Within DFT (PBEsol), TiSe2 [P4_2/nmc, no. 137] is found to have a density of states N(E) averaged over approximately E_F ± 0.2 eV of 0.460 states/eV per atom.

Within DFT-LDA, P [Cmce, no. 64] ((010) in-plane biaxial strain of +0.8%) is found to have a density of states N(E) averaged over approximately E_F ± 0.2 eV of 0.049 states/eV per atom.

Within DFT (PBE), Fe6PtNi [P4/mmm, no. 123] is found to have a density of states N(E) averaged over approximately E_F ± 0.2 eV of 0.915 states/eV per atom, a near-E_F spin polarization of -63.87 % and a maximum local spin moment of 2.790 μB.

PdNi3Si4 [Pm] (+0.75% biaxial strain in the (001) plane) was studied in DFT (PBE), where its density of states N(E) averaged over approximately E_F ± 0.2 eV equals 0.260 states/eV per atom.

HfZrSi2 [P21/m] was studied in optB86b-vdW, where its density of states N(E) averaged over approximately E_F ± 0.2 eV equals 0.238 states/eV per atom.

As measured, BaMn2Sb2 (I4/mmm) has an ordered moment of 3.83 μB (for Mn, at 6 K, by neutron diffraction, on a single crystal). Within r2SCAN meta-GGA, BaMn2Sb2 [I4/mmm, no. 139] (remark: not the ground state) is found to have a density of states N(E) averaged over approximately E_F ± 0.2 eV of 0.692 states/eV per atom, a near-E_F spin polarization of -37.23 % and a maximum local spin moment of 3.886 μB.

IrAl4 [C2/m] (at 10 GPa) was studied in DFT (PBE), where its density of states N(E) averaged over approximately E_F ± 0.2 eV equals 0.310 states/eV per atom.

WOTe [P-6m2, no. 187] was studied in DFT-LDA, where its density of states N(E) averaged over approximately E_F ± 0.2 eV equals 0.279 states/eV per atom.